Simulation summary

Crystal  Symmetry  Case  observed  Functional  Remark  Result
ordered ScIn0.5Ga0.5O3  R3  (0001) biaxial strain, ε = -2.25%  -  PET-OMat-S (machine-learned potential)  -  V/N 11 Å3/atom
ordered Mg0.25Zn0.75O  Pmm2  -3% equibiaxial strain in (001), other strain components zero  -  PET-OMat-S (machine-learned potential)  without LO-TO splitting  highest phonon wavenumber at q = 0 (without LO–TO splitting) 583 cm⁻¹
CdPSe3  -  nanosheet, in-plane εxx = εyy = +2%  -  PET-MAD-S 1.6+D3(BJ) (machine-learned potential)  doubtful  strain energy per atom 6.067 meV/atom; mean in-plane 2D stress (positive = tensile) 1.271 N/m
KTaO3  Amm2  -  KTaO3 (Pm-3m): volume = 12.69 Å³/atom (298 K, diffraction)  LDA  -  V/N 12 Å3/atom
ordered WSe0.25S1.75  Cm  -3% equibiaxial strain in (100), other strain components zero  -  optB88-vdW  doubtful  electron effective mass m* 0.45 mₑ
ordered ZnSe0.5Te0.5  P3m1  (0001) biaxial strain, ε = +2%  unstrained ZnSe0.5Te0.5 (alloy, F-43m): band gap = 2.12 eV  PBEsol  -  calculated lowest direct bandgap 0.484 eV
LaCrTeO6  P-31c  -  -  r²SCAN  -  lattice parameter along the a axis 5.169 Å; unit-cell edge length c 10.41 Å; volumetric mass density 5.716 g/cm3; ⟨dNN⟩ 1.993 Å
TaWCo6  P4/mmm  -1.2% [110] uniaxial strain  -  PBE  -  average Poisson strain 0.297 %
Li2Mn3GaO8  R-3m  under +0.75% shear between [11-20] and [0001]  -  r²SCAN  -  DOS within ~0.4 eV of EF 0.215 states/eV per atom; spin polarization near the Fermi level -64.30 %; largest local magnetic moment (spin contribution) 2.565 μ_B; strain energy per atom 0.139 meV/atom; shear component of the stress tensor 0.522 GPa
γ-Si3N4  -  -  Si3N4 (P63/m): volume = 10.39 Å³/atom (150 K, diffraction)  CHGNet 0.3.0 (machine-learned potential)  -  V/N 8 Å3/atom
wurtzite ZnTe  P63mc  -  ZnTe (P63mc): band gap = 2.3 eV (nanostructure, micro-photoluminescence of single nanowires at room temperature)  HSE06@PBE  -  calculated band-gap energy 1.9 eV
Mo2Co  Fm-3m  -  -  LAK  -  V/N 16 Å3/atom
Ba2ScTaO6  P4/mmm  +0.5% [100] uniaxial strain  -  PBEsol  -  unit-cell edge length c 8.268 Å; volumetric mass density 7.152 g/cm3; ⟨dNN⟩ 2.163 Å; shortest Sc–neighbor distance in the first coordination shell 2.040 Å; largest Sc–ligand distance in the first coordination shell 2.187 Å; average Poisson strain -0.110 %
Li2BaMgP2O8  P-3m1  -  -  TPSS  -  calculated lowest direct bandgap 5.258 eV
ordered InGa0.5Al0.5Se3  R3  +0.75% [0001] uniaxial strain  -  PBEsol  doubtful  DOS within ~0.2 eV of EF 0.014 states/eV per atom
ordered InBr0.25Cl0.25I0.5  Cm  external pressure of 1.5 GPa  -  WC  -  calculated band-gap energy 0.7 eV